First-principles data

| compound | space group | system | method | remark | result | experiment |
|---|---|---|---|---|---|---|
| LaCoGe<sub>3</sub> (lanthanum cobalt germanide) | I4mm | - | vdW-DF2 | - | length of lattice vector a 4.531 angstrom; lattice constant c 10.263 angstrom | a = 4.351, c = 9.872 Å (tetragonal BaNiSn3 type, 300 K, powder X-ray diffraction) |
| cubic BAs | F-43m | - | r²SCAN-L | - | V/N 14 Å^3/atom | volume = 13.63 Å³/atom (diffraction) |
| AgAuTe4 | P2/c | - | r²SCAN+D4 | - | bulk modulus B<sub>0</sub> 34 GPa | bulk modulus = 41.1 GPa (low-pressure monoclinic P2/c, single crystal, 300 K, high-pressure XRD) |
| La4FeSb2S10 | Pbcm | - | r²SCAN+D4 | in its own antiferromagnetic order | magnetic moment per atom 0.0 Bohr magnetons per atom | - |
| NaCl-type SrTe | - | - | r²SCAN+D3 | - | single-crystal elastic constant C33 88.8 GPa; single-crystal elastic constant C44 16.4 GPa; single-crystal elastic constant C66 16.4 GPa | - |
| BaMn<sub>2</sub>Sb<sub>2</sub> (barium manganese antimonide) | I4/mmm | - | r²SCAN+D3 | D3 may have made this false | longitudinal acoustic velocity (v<sub>L</sub>) 3.50 km s⁻¹; shear-wave speed 1.96 km s⁻¹; θ<sub>Debye</sub> 214 K | Debye temperature = 202 K (tetragonal ThCr2Si2-type, calorimetric, heat capacity) |
| KTP-type RbTiO<sub>5</sub>P | - | - | HSEsol | - | aggregate shear modulus 58.4 GPa; E<sub>iso</sub> 145 GPa; isotropic Poisson ratio ν 0.243; single-crystal elastic constant C11 176 GPa; single-crystal elastic constant C12 46.4 GPa; single-crystal elastic constant C13 51.5 GPa | - |
| γ′-Ni3Al | Pm-3m | - | r²SCAN+rVV10 | - | length of lattice vector a 3.516 angstrom | a = 3.572 Å (AuCu3 I type (L1_2)) |
| C | Fd-3m | on the r2SCAN structure | HISS | - | theoretical min. direct gap 7.78 eV | smallest direct gap = 7.4 eV (diamond, 300 K) |
| CeB<sub>6</sub> (cerium boride) | Pm-3m | - | DFT-r2SCAN | - | spin moment per Ce atom 0.94 μ_B | ordered moment = 0.7 μB (CaB6 type, for Ce, 1.3 K) |
| xenotime YPO4 | I41/amd | on the r2SCAN structure | G0W0@r²SCAN, plus r²SCAN's shift by spin-orbit coupling | - | theoretical E<sub>gap</sub> 9.2 eV | optical gap = 8.55 eV (powder, 7 K, exciton peak in VUV luminescence excitation spectrum) |
| Cs2AgBiBr6 | Fm-3m | - | BEEF-vdW | - | length of lattice vector a 11.635 angstrom | a = 11.278 Å (cubic double perovskite, 300 K, neutron powder diffraction) |